[GGA-PBEsol] Bi3SbO2Se4 (Cm) (remark: doubtful): relative permittivity εr (electronic contribution, averaged over directions) = 15.22, zero-frequency electronic refractive index (directional average) = 3.902
[GGA-PBEsol] RuBiSe (P2₁/c) (remark: doubtful): relative permittivity εr (electronic contribution, averaged over directions) = 29.69, zero-frequency electronic refractive index (directional average) = 5.449
[GGA-PBEsol] Ba2AuP (R-3m) (remark: doubtful): relative permittivity εr (electronic contribution, averaged over directions) = 12.07, mean phonon thermal conductivity κph at a temperature of 300 K = 1.187 W/(m·K), κL (⊥ c, 300 K) = 1.264 W/(m·K), c-axis lattice thermal conductivity at room temperature = 1.031 W/(m·K), average κL at room temperature (isotopically pure) = 1.188 W/(m·K), zero-frequency electronic refractive index (directional average) = 3.475
[GGA-PBEsol] Au2GeS3 (Cmc21) (remark: doubtful): relative permittivity εr (electronic contribution, averaged over directions) = 7.222, zero-frequency electronic refractive index (directional average) = 2.687
[GGA-PBEsol] MgCdPt₂O₆ (R3), using the MgZnPt₂O₆ cell parameters (remark: doubtful): relative permittivity εr (electronic contribution, averaged over directions) = 10.28, zero-frequency electronic refractive index (directional average) = 3.206
[GGA-PBEsol] Sr₂SnTe₃ (C2/m) (remark: doubtful): relative permittivity εr (electronic contribution, averaged over directions) = 9.527, zero-frequency electronic refractive index (directional average) = 3.087
[GGA-PBEsol] CuBOSe (Cc) (remark: doubtful): relative permittivity εr (electronic contribution, averaged over directions) = 8.655, zero-frequency electronic refractive index (directional average) = 2.942
[GGA-PBEsol] LiLa2AuO2Se2 (P-4m2) (remark: doubtful): relative permittivity εr (electronic contribution, averaged over directions) = 7.900, zero-frequency electronic refractive index (directional average) = 2.811
[GGA-PBEsol] LiGaC (F4̄3m): relative permittivity εr (electronic contribution, averaged over directions) = 8.680, zero-frequency electronic refractive index (directional average) = 2.946, birefringence n∥ − n⊥ relative to the optic axis = 0.000
[r²SCAN] CsRbLiBi (P2₁/m) (remark: doubtful): relative permittivity εr (electronic contribution, averaged over directions) = 6.213, zero-frequency electronic refractive index (directional average) = 2.493
[GGA-PBEsol] CdAl2Se3Te (P1): relative permittivity εr (electronic contribution, averaged over directions) = 6.986, zero-frequency electronic refractive index (directional average) = 2.643
[GGA-PBEsol] In₂SSe₂ (Imm2) (remark: doubtful): relative permittivity εr (electronic contribution, averaged over directions) = 7.835, zero-frequency electronic refractive index (directional average) = 2.799
[r²SCAN] Cs₂TiI₂Br₄ (I4/mmm): relative permittivity εr (electronic contribution, averaged over directions) = 3.917, zero-frequency electronic refractive index (directional average) = 1.979
[r²SCAN+D4] Sb2O2S (P21/m): relative permittivity εr (electronic contribution, averaged over directions) = 5.323, zero-frequency electronic refractive index (directional average) = 2.307
[GGA-PBEsol] Ba₄SeS₅ (Cm): relative permittivity εr (electronic contribution, averaged over directions) = 6.780, zero-frequency electronic refractive index (directional average) = 2.604
[r²SCAN] K₂ZrCl₂I₄ (C2/m): relative permittivity εr (electronic contribution, averaged over directions) = 3.639, zero-frequency electronic refractive index (directional average) = 1.908
[GGA-PBEsol] MgSiPAs (I2₁2₁2₁) (remark: doubtful): relative permittivity εr (electronic contribution, averaged over directions) = 9.559, zero-frequency electronic refractive index (directional average) = 3.092
[SG4] KIn₄I₅ (I4/m): relative permittivity εr (electronic contribution, averaged over directions) = 6.250, zero-frequency electronic refractive index (directional average) = 2.500
[r²SCAN] Cs2Be2Br5Cl (Cm): relative permittivity εr (electronic contribution, averaged over directions) = 2.733, zero-frequency electronic refractive index (directional average) = 1.653
[r²SCAN] RbAuC2 (P42/mmc): relative permittivity εr (electronic contribution, averaged over directions) = 3.770, zero-frequency electronic refractive index (directional average) = 1.942, birefringence n∥ − n⊥ relative to the optic axis = -0.401
[GGA-PBEsol] LaLuCu2O2Te2 (P4mm) (remark: doubtful): relative permittivity εr (electronic contribution, averaged over directions) = 9.735, zero-frequency electronic refractive index (directional average) = 3.120
[LDA+U] Na3MoO3F3 (R3), -4.5% biaxial strain in the (0001) plane: relative permittivity εr (electronic contribution, averaged over directions) = 2.612, zero-frequency electronic refractive index (directional average) = 1.616, birefringence n∥ − n⊥ relative to the optic axis = -0.097
[r²SCAN] low-cristobalite AlPO₄ (C222₁): relative permittivity εr (electronic contribution, averaged over directions) = 2.148, zero-frequency electronic refractive index (directional average) = 1.466 [lab value: AlPO4 (P3221): electronic permittivity = 2.35 (along c, optical value quoted from Weber's handbook); AlPO4 (berlinite): refractive index = 1.529 (at 589 nm, single tabulated index)]
[GGA-PBEsol] Pb₂MgSSe₂ (Imm2), uniaxial strain ∥ [100]: -0.75% (remark: doubtful): relative permittivity εr (electronic contribution, averaged over directions) = 13.70, zero-frequency electronic refractive index (directional average) = 3.701